Simulation summary

We ran r2SCAN+rVV10, harmonic on Rb2In2As2O in C2/m and found that its lowest phonon among the waves that double the cell (negative if imaginary) by r2SCAN is 28 cm⁻¹, its highest phonon at Γ without the LO shift by r2SCAN is 591 cm⁻¹, its lowest optical phonon at Γ (negative if imaginary) by r2SCAN is 64 cm⁻¹, its mean phonon frequency by r2SCAN is 143 cm⁻¹, its zero-point energy by r2SCAN is 26.6 meV per atom and its ratio of the lowest phonon gap's upper edge to its lower by r2SCAN with dispersion forces (1 if there is no gap) is 2.53.
When In3Te4 in R-3m is calculated with r2SCAN+rVV10, harmonic, the lowest phonon among the waves that double the cell (negative if imaginary) by r2SCAN is 11 cm⁻¹, the highest phonon at Γ without the LO shift by r2SCAN is 158 cm⁻¹, the lowest optical phonon at Γ (negative if imaginary) by r2SCAN is 21 cm⁻¹, the mean phonon frequency by r2SCAN is 93 cm⁻¹, the zero-point energy by r2SCAN is 17.2 meV per atom and the ratio of the lowest phonon gap's upper edge to its lower (1 if there is no gap) by r2SCAN is 1.
We ran r2SCAN+rVV10, harmonic on BaMgTe2 in Pnma and found that its lowest phonon among the waves that double the cell (negative if imaginary) by r2SCAN is 20 cm⁻¹, its highest phonon at Γ without the LO shift by r2SCAN is 282 cm⁻¹, its lowest optical phonon at Γ (negative if imaginary) by r2SCAN is 33 cm⁻¹, its mean phonon frequency by r2SCAN is 109 cm⁻¹, its zero-point energy by r2SCAN is 20.3 meV per atom and its ratio of the lowest phonon gap's upper edge to its lower (1 if there is no gap) by r2SCAN is 1.23.
When Nb5Se2 in I4/mmm is calculated with r2SCAN+rVV10, harmonic, the lowest phonon among the waves that double the cell (negative if imaginary) by r2SCAN is -23 cm⁻¹, the highest phonon at Γ without the LO shift by r2SCAN is 236 cm⁻¹, the lowest optical phonon at Γ (negative if imaginary) by r2SCAN is 11 cm⁻¹, the top of the phonon spectrum by r2SCAN is 253 cm⁻¹ and the frequency of the most imaginary phonon by r2SCAN with dispersion forces (negative, or 0 if there is none) is -23 cm⁻¹.
We ran r2SCAN+rVV10, harmonic on CaSeO4 in I41/a and found that its lowest phonon among the waves that double the cell (negative if imaginary) by r2SCAN is 86 cm⁻¹, its highest phonon at Γ without the LO shift by r2SCAN is 869 cm⁻¹, its lowest optical phonon at Γ (negative if imaginary) by r2SCAN is 152 cm⁻¹, its mean phonon frequency by r2SCAN is 402 cm⁻¹, its zero-point energy by r2SCAN is 74.7 meV per atom and its ratio of the lowest phonon gap's upper edge to its lower (1 if there is no gap) by r2SCAN is 1.1.
When Ac3Zn2Si4 in C2/m is calculated with r2SCAN+rVV10, harmonic, the lowest phonon among the waves that double the cell (negative if imaginary) by r2SCAN is 48 cm⁻¹, the highest phonon at Γ without the LO shift by r2SCAN is 383 cm⁻¹, the lowest optical phonon at Γ (negative if imaginary) by r2SCAN is 76 cm⁻¹, the mean phonon frequency by r2SCAN is 176 cm⁻¹, the zero-point energy by r2SCAN is 32.7 meV per atom and the ratio of the lowest phonon gap's upper edge to its lower (1 if there is no gap) by r2SCAN is 1.11.
We ran r2SCAN, harmonic on MgZn4Se5 in P3m1 and found that its lowest phonon among the waves that double the cell (negative if imaginary) by r2SCAN is 10 cm⁻¹ and its ratio of the lowest phonon gap's upper edge to its lower by r2SCAN (1 if there is no gap) is 1.178.
When MgZnSe2 in Pmn2_1 is calculated with r2SCAN+rVV10, harmonic, the lowest phonon among the waves that double the cell (negative if imaginary) by r2SCAN is 30 cm⁻¹, the highest phonon at Γ without the LO shift by r2SCAN is 313 cm⁻¹, the lowest optical phonon at Γ (negative if imaginary) by r2SCAN is 61 cm⁻¹, the mean phonon frequency by r2SCAN is 174 cm⁻¹, the zero-point energy by r2SCAN is 32.4 meV per atom and the ratio of the lowest phonon gap's upper edge to its lower (1 if there is no gap) by r2SCAN is 1.03.
When Bi2(SeO3)2(SeO4) in C2/c is calculated with r2SCAN+rVV10, harmonic, the lowest phonon among the waves that double the cell (negative if imaginary) by r2SCAN is 22 cm⁻¹, the highest phonon at Γ without the LO shift by r2SCAN is 887 cm⁻¹, the lowest optical phonon at Γ (negative if imaginary) by r2SCAN is 44 cm⁻¹, the mean phonon frequency by r2SCAN is 346 cm⁻¹, the zero-point energy by r2SCAN is 64.3 meV per atom and the ratio of the lowest phonon gap's upper edge to its lower (1 if there is no gap) by r2SCAN is 1.06.
We ran r2SCAN+rVV10, harmonic on SrPt2Cd4 in P4_2/mnm and found that its lowest phonon among the waves that double the cell (negative if imaginary) by r2SCAN is 29 cm⁻¹, its highest phonon at Γ without the LO shift by r2SCAN is 167 cm⁻¹, its lowest optical phonon at Γ (negative if imaginary) by r2SCAN is 44 cm⁻¹, its mean phonon frequency by r2SCAN is 101 cm⁻¹, its zero-point energy by r2SCAN is 18.9 meV per atom and its ratio of the lowest phonon gap's upper edge to its lower by r2SCAN with dispersion forces (1 if there is no gap) is 1.
We ran r2SCAN+rVV10, harmonic on NiSbAs in P213 and found that its lowest phonon among the waves that double the cell (negative if imaginary) by r2SCAN is 63 cm⁻¹, its highest phonon at Γ without the LO shift by r2SCAN is 249 cm⁻¹, its lowest optical phonon at Γ (negative if imaginary) by r2SCAN is 89 cm⁻¹, its mean phonon frequency by r2SCAN is 174 cm⁻¹, its zero-point energy by r2SCAN is 32.4 meV per atom and its ratio of the lowest phonon gap's upper edge to its lower (1 if there is no gap) by r2SCAN is 1.09.
When In7AlAs8 in F-43m is calculated with r2SCAN+rVV10, harmonic, the lowest phonon among the waves that double the cell (negative if imaginary) by r2SCAN is 37 cm⁻¹, the highest phonon at Γ without the LO shift by r2SCAN is 322 cm⁻¹, the lowest optical phonon at Γ (negative if imaginary) by r2SCAN is 42 cm⁻¹, the mean phonon frequency by r2SCAN is 158 cm⁻¹, the zero-point energy by r2SCAN is 29.3 meV per atom and the ratio of the lowest phonon gap's upper edge to its lower by r2SCAN with dispersion forces (1 if there is no gap) is 1.06.
When Y3Ni4Zn2 in Amm2 is calculated with r2SCAN+rVV10, harmonic, the lowest phonon among the waves that double the cell (negative if imaginary) by r2SCAN is 46 cm⁻¹, the highest phonon at Γ without the LO shift by r2SCAN is 235 cm⁻¹, the lowest optical phonon at Γ (negative if imaginary) by r2SCAN is 75 cm⁻¹, the mean phonon frequency by r2SCAN is 137 cm⁻¹, the zero-point energy by r2SCAN is 25.5 meV per atom and the ratio of the lowest phonon gap's upper edge to its lower (1 if there is no gap) by r2SCAN is 1.12.
When Er2SI2 in R-3m is calculated with r2SCAN+rVV10, harmonic, the lowest phonon among the waves that double the cell (negative if imaginary) by r2SCAN is 12 cm⁻¹, the highest phonon at Γ without the LO shift by r2SCAN is 328 cm⁻¹, the lowest optical phonon at Γ (negative if imaginary) by r2SCAN is 61 cm⁻¹, the mean phonon frequency by r2SCAN is 139 cm⁻¹, the zero-point energy by r2SCAN is 25.9 meV per atom and the ratio of the lowest phonon gap's upper edge to its lower (1 if there is no gap) by r2SCAN is 1.67.
We ran r2SCAN+rVV10, harmonic on defect chalcopyrite ZnGa2Te4 and found that its lowest phonon among the waves that double the cell (negative if imaginary) by r2SCAN is 34 cm⁻¹, its highest phonon at Γ without the LO shift by r2SCAN is 217 cm⁻¹, its lowest optical phonon at Γ (negative if imaginary) by r2SCAN is 61 cm⁻¹, its mean phonon frequency by r2SCAN is 129 cm⁻¹, its zero-point energy by r2SCAN is 23.9 meV per atom and its ratio of the lowest phonon gap's upper edge to its lower (1 if there is no gap) by r2SCAN is 1.13.
We ran r2SCAN+rVV10, harmonic on Zn2Sn2SbAs3 in C2 and found that its lowest phonon among the waves that double the cell (negative if imaginary) by r2SCAN is 44 cm⁻¹, its highest phonon at Γ without the LO shift by r2SCAN is 237 cm⁻¹, its lowest optical phonon at Γ (negative if imaginary) by r2SCAN is 58 cm⁻¹, its mean phonon frequency by r2SCAN is 150 cm⁻¹, its zero-point energy by r2SCAN is 27.9 meV per atom and its ratio of the lowest phonon gap's upper edge to its lower (1 if there is no gap) by r2SCAN is 1.
We ran r2SCAN+rVV10, harmonic on AgMg2GaTe4 in I-42m and found that its lowest phonon among the waves that double the cell (negative if imaginary) by r2SCAN is 30 cm⁻¹, its highest phonon at Γ without the LO shift by r2SCAN is 264 cm⁻¹, its lowest optical phonon at Γ (negative if imaginary) by r2SCAN is 38 cm⁻¹, its mean phonon frequency by r2SCAN is 139 cm⁻¹, its zero-point energy by r2SCAN is 25.8 meV per atom and its ratio of the lowest phonon gap's upper edge to its lower (1 if there is no gap) by r2SCAN is 1.42.
When Ba2ThSe4 in Pbam is calculated with r2SCAN+rVV10, harmonic, the lowest phonon among the waves that double the cell (negative if imaginary) by r2SCAN is 24 cm⁻¹, the highest phonon at Γ without the LO shift by r2SCAN is 198 cm⁻¹, the lowest optical phonon at Γ (negative if imaginary) by r2SCAN is 41 cm⁻¹, the mean phonon frequency by r2SCAN is 110 cm⁻¹, the zero-point energy by r2SCAN is 20.4 meV per atom and the ratio of the lowest phonon gap's upper edge to its lower by r2SCAN with dispersion forces (1 if there is no gap) is 1.
We ran r2SCAN+rVV10, harmonic on MgCd4Te5 in I-4m2 and found that its lowest phonon among the waves that double the cell (negative if imaginary) by r2SCAN is 17 cm⁻¹, its highest phonon at Γ without the LO shift by r2SCAN is 271 cm⁻¹, its lowest optical phonon at Γ (negative if imaginary) by r2SCAN is 29 cm⁻¹ and its top of the phonon spectrum by r2SCAN is 281 cm⁻¹.
As measured, Pt3Te4 (R-3m) has a highest zone-centre phonon of 187.2 cm⁻¹ (film, Raman). We ran r2SCAN+rVV10, harmonic on mitrofanovite Pt3Te4 in R-3m and found that its lowest phonon among the waves that double the cell (negative if imaginary) by r2SCAN is 21 cm⁻¹, its highest phonon at Γ without the LO shift by r2SCAN is 178 cm⁻¹, its lowest optical phonon at Γ (negative if imaginary) by r2SCAN is 30 cm⁻¹, its mean phonon frequency by r2SCAN is 126 cm⁻¹, its zero-point energy by r2SCAN is 23.4 meV per atom and its ratio of the lowest phonon gap's upper edge to its lower (1 if there is no gap) by r2SCAN is 1.
When MgZnS2 in Pmn2_1 is calculated with r2SCAN+rVV10, harmonic, the lowest phonon among the waves that double the cell (negative if imaginary) by r2SCAN is 40 cm⁻¹, the highest phonon at Γ without the LO shift by r2SCAN is 370 cm⁻¹, the lowest optical phonon at Γ (negative if imaginary) by r2SCAN is 80 cm⁻¹, the mean phonon frequency by r2SCAN is 233 cm⁻¹, the zero-point energy by r2SCAN is 43.4 meV per atom and the ratio of the lowest phonon gap's upper edge to its lower (1 if there is no gap) by r2SCAN is 1.04.
When Zr5Sb3As in P6_3/mcm is calculated with r2SCAN+rVV10, harmonic, the lowest phonon among the waves that double the cell (negative if imaginary) by r2SCAN is 55 cm⁻¹, the highest phonon at Γ without the LO shift by r2SCAN is 270 cm⁻¹, the lowest optical phonon at Γ (negative if imaginary) by r2SCAN is 81 cm⁻¹, the mean phonon frequency by r2SCAN is 152 cm⁻¹, the zero-point energy by r2SCAN is 28.2 meV per atom and the ratio of the lowest phonon gap's upper edge to its lower (1 if there is no gap) by r2SCAN is 1.